Computed values

Calculations on neutral antisite Ag on the Y sublattice (Ag_Y) in YAgHfS4 (space group Imma) (28 atoms/cell) with HSE06 hybrid DFT yield a theoretical width of the largest electronic gap close to EF of 0.873 eV and a theoretical energy gap between occupied and unoccupied states of 0.354 eV. Calculations on a neutral In vacancy defect (v_In) (site 2 of 4) in ordered InP0.5As0.5 (space group Cc) (32 atoms/cell) with TASK yield a theoretical width of the largest electronic gap close to EF of 1.148 eV and a theoretical energy gap between occupied and unoccupied states of 0.000 eV. With LAK, we obtain for ordered Mg0.5Cd0.5S (space group R3m) a theoretical width of the largest electronic gap close to EF of 2.597 eV and a theoretical energy gap between occupied and unoccupied states of 2.597 eV. Calculations on a Si atom occupying a Ga lattice site (Si_Ga) in GaB4As5 (space group Cm) (1-in-5 replacement) with HSE06 hybrid DFT yield a theoretical width of the largest electronic gap close to EF of 1.051 eV and a theoretical energy gap between occupied and unoccupied states of 0.000 eV. With EV93, we obtain for a vanadium atom occupying a Ti lattice site in strontium hexafluorotitanate (space group Fm-3m) (1-in-4 replacement) a theoretical width of the largest electronic gap close to EF of 3.555 eV and a theoretical energy gap between occupied and unoccupied states of 0.000 eV. With HSE06 hybrid DFT, we obtain for a neutral P self-interstitial (P_i) in B4PAs2Sb (space group Pmm2) (64 atoms/cell) a theoretical width of the largest electronic gap close to EF of 0.842 eV, a theoretical energy gap between occupied and unoccupied states of 0.281 eV, a total spin magnetic moment of the cell of 1 μ_B and a largest local magnetic moment (spin contribution) of 0.103 μ_B. Calculations on a neutral O vacancy (2-fold site) in Mg2V2O7 (space group C2/m) (33-atom cell) with HSE06 hybrid DFT yield a theoretical width of the largest electronic gap close to EF of 2.927 eV, a theoretical energy gap between occupied and unoccupied states of 2.927 eV, a total spin magnetic moment of the cell of 2 μ_B and a largest local magnetic moment (spin contribution) of 0.745 μ_B. When HgS (P3221) is measured, the band gap is 2.0 eV. With HSE06+D3(BJ), we obtain for α-mercury sulfide a theoretical width of the largest electronic gap close to EF of 2.150 eV and a theoretical energy gap between occupied and unoccupied states of 2.150 eV.